First-principles data

crystal & space group & theory & remark & formation energy [eV/atom] & observed \\
\hline
tetragonal WO3 & P4/ncc & DFT (PBEsol) & - & -2.21 & WO3 (P21/c): formation enthalpy = -842.9 kJ/mol \\
monoclinic Se3S5 & Cm & r2SCAN+D3(BJ) & doubtful: it includes the strain energy of another functional's geometry & 0.23 & - \\